Calculated properties

HSE run on AlPO3 [R-3] finished: calculated direct band gap = 5.78 eV
r2SCAN+rVV10 run on Cs3 I1 Te1 [Pm-3m, No. 221] finished: heat of formation = -1.2 eV atom⁻¹
r²SCAN run on Eu1 Gd2 N1 Tl1 [P4/mmm, No. 123] finished: cell volume per atom = 24 Å³ per atom
HSE run on Sr2NiTaO6 [I4/m] finished: calculated band gap = 1.2 eV
r2SCAN+rVV10 run on K2 O2 [Immm, No. 71] finished: cell volume per atom = 19 Å³ per atom; vs measured: K2 O2 (Cmce): volume 19.10 Å³/atom (diffraction)
r²SCAN run on C2 Ir1 U2 [I4/mmm, No. 139] finished: maximum on-site magnetic moment = 1.15 Bohr magnetons, magnetization = 0.40 T, abs(P(EF)) = 64 %, ferromagnetic stabilization energy relative to the lowest competing magnetic order = 25 meV per magnetic atom
r²SCAN run on NiFe2VO6 [R32] finished: net spin moment = 0.0 μ_B/atom
GGA-PBE run on B1 Ir1 Li1 [Fddd, No. 70] finished: crystallographic density Dx = 9.44 g/cm³, E_compound − E_competing phases = 63 meV/atom, crystal binding energy relative to isolated atoms = 5.52 eV atom⁻¹, total DOS at the Fermi energy = 0.09 per eV per atom
r²SCAN run on Ir1 Rh1 Sn2 Ta2 [I-42d, No. 122] finished: heat of formation = -0.6 eV atom⁻¹
r2SCAN+U+rVV10 run on double perovskite Sr2NiReO6 (remark: the magnetic order is undecided) finished: maximum on-site magnetic moment = 1.72 Bohr magnetons, magnetization = 0.29 T, abs(P(EF)) = 100 %, ferromagnetic stabilization energy relative to the lowest competing magnetic order = 1.7 meV per magnetic atom
r2SCAN+rVV10 run on ScHf3Te2 [C2/m] finished: heat of formation = -0.7 eV atom⁻¹
r²SCAN run on Mn1 Se4 Zn3 [P-43m, No. 215] finished: maximum on-site magnetic moment = 4.28 Bohr magnetons, magnetization = 0.00 T, ferromagnetic stabilization energy relative to the lowest competing magnetic order = -10 meV per magnetic atom
r²SCAN run on Be1 C2 Lu2 [I4/mmm, No. 139] finished: cell volume per atom = 14 Å³ per atom
r2SCAN+U run on O4 Sc1 W1 [P21/c, No. 14] finished: calculated direct band gap = 1.46 eV
HSE run on half-Heusler HfRhBi finished: calculated direct band gap = 0.84 eV
r2SCAN+rVV10 run on Be4 F6 O1 [P42/nmc, No. 137] finished: crystallographic density Dx = 2.70 g/cm³, E_compound − E_competing phases = 51 meV/atom, crystal binding energy relative to isolated atoms = 5.54 eV atom⁻¹